Calculated properties

crystal  space group  system  functional  remark  result  lab value
Li2CaPbCl6  R3  Na substituting for Li (site 2 of 2), 1 in 8  r²SCAN  -  lattice parameter a 6.833 angstrom; cell parameter along the c axis 18.25 angstrom; ⟨dNN⟩ (dopant site, 6-fold coordination) 2.744 angstrom; change in cell volume per atom 1.950 %  -
LaNi2In  P6_3/mmc  -  PBEsol  -  bulk modulus B0 74 GPa  -
LaPtAlSi2  I4mm  neutral Al on the La site, supercell of 45 atoms  r²SCAN  -  electronic DOS in a window of about ±0.4 eV centered on the Fermi energy 0.334 states/eV per atom  -
BaSrIn  -  film with its surfaces parallel to the (110) planes, thickness of about 14 Å, with substitution of the outermost Ba by La  HSE06  -  electronic DOS in a window of about ±0.2 eV centered on the Fermi energy 1.006 states/eV per atom  -
SnSSe  C2/m  freestanding sheet, 2-layer-thick film  HSEsol  -  theoretical lowest direct band-gap energy E_dir 1.654 eV  -
Ti3Mo2  -  film with its surfaces parallel to the (0001) planes, film thickness ~9 Å, {111}-oriented with respect to the parent cubic axes, Mn in place of the outermost Ti  PBEsol  -  electron work function 4.62 eV  -
BaSrBiSbO6  R3  La at the Ba position, 1 of 4 replaced  mBJ  -  theoretical widest band gap in the vicinity of the Fermi level 2.674 eV; theoretical gap between the highest occupied and lowest unoccupied levels 0.000 eV  -
Sr2TiSnO6  Fm-3m  -  PBEsol  -  Hill shear modulus 100.1 GPa; modulus of elasticity (Hill average) 251.3 GPa; Hill-averaged Poisson ratio 0.256; polycrystalline P-wave velocity 7.263 km s⁻¹; polycrystalline transverse sound velocity 4.162 km s⁻¹; Debye temperature from elastic wave velocities 591.8 K  -
Tl2PbHfS4  C2/c  neutral S interstitial, 32-atom cell  r²SCAN  -  theoretical widest band gap in the vicinity of the Fermi level 1.404 eV; theoretical gap between the highest occupied and lowest unoccupied levels 1.404 eV  -
Bi2Si2O7 (110)  C2/m  11.1 Å thick film  r2SCAN+D3(BJ)-ATM  -  electron affinity 3.15 eV  -
IrNiSn4 (101)  P4/mmm  3.6 Å thick film  PBEsol+DMFT  -  largest long-lived d-shell local moment in the paramagnetic state 0.049 μ_B; largest instantaneous d-shell magnetic moment 0.970 μ_B; mass enhancement m*/m 1.077  -
YAu3  Pmmn  -  PBEsol  -  Debye temperature from elastic wave velocities 191.7 K  -
Sr3Mn2FeO9  P3m1  neutral Sr-site vacancy (site 2 of 3), supercell of 45 atoms  PBEsol  -  electronic DOS in a window of about ±0.4 eV centered on the Fermi energy 0.326 states/eV per atom; spin polarisation near the Fermi level 19.82 %; total magnetization of the cell 10 μ_B; maximum local spin moment 2.413 μ_B  -
FeSi  Pm-3m  Ag substituting for Fe, 12.5% Ag  optPBE-vdW  doubtful  electronic DOS in a window of about ±0.4 eV centered on the Fermi energy 0.633 states/eV per atom  -
MgIn2HfO6  R3  neutral In-site vacancy (site 1 of 2), 40 atoms per supercell, pure elements as reference  optB86b-vdW  doubtful: it includes the strain energy of another functional's geometry  defect formation enthalpy ΔHf 8.10 eV  -
NaO2Br  P2_1/c  -  DD-r2SCANH  -  theoretical widest band gap in the vicinity of the Fermi level 5.340 eV; theoretical gap between the highest occupied and lowest unoccupied levels 5.340 eV  -
SrCa2LaIr  P2/m  Pt at the Ir position, 1 of 6 replaced  HSEsol  -  electronic DOS in a window of about ±0.4 eV centered on the Fermi energy 0.606 states/eV per atom  -
NiAuSn4 (101)  P4/mmm  14.9 Å thick film  r²SCAN  -  surface energy 0.48 J/m2  -
Sc3Ta2NbC6 (010)  C2/m  4.8 Å thick film  r²SCAN  -  average nearest-neighbor distance 2.164 angstrom; z_max − z_min of the slab's atomic positions 3.180 angstrom; minimum nearest-neighbour distance 2.110 angstrom  -
BaNiSi  Cmce  -  MACE-MPA-0 (machine-learned potential)  -  formation energy from the elements -0.51 eV/atom  -
LaCoN3 (100)  P-1  4.0 Å thick film  HISS+SOC  -  theoretical lowest direct band-gap energy E_dir 2.245 eV  -
KFeCl4  P21/c  (001) surface, 9.7 Å film  r2SCAN+rVV10  -  maximum local spin moment 3.903 μ_B  -
ZrTiO4  Pmn21  -  mBEEF  -  theoretical band gap 3.08 eV  ZrTiO4 (alloy, Pbcn): band gap = 3.65 eV (diffuse reflectance at room temperature)
CoNiCu6  P3m1  -  SevenNet-l3i5 (machine-learned potential)  -  Hill shear modulus 51.92 GPa; modulus of elasticity (Hill average) 141.1 GPa; second-order elastic constant C11 242.7 GPa; second-order elastic constant C12 145.2 GPa; second-order elastic constant C13 112.4 GPa; second-order elastic constant C33 279.9 GPa  -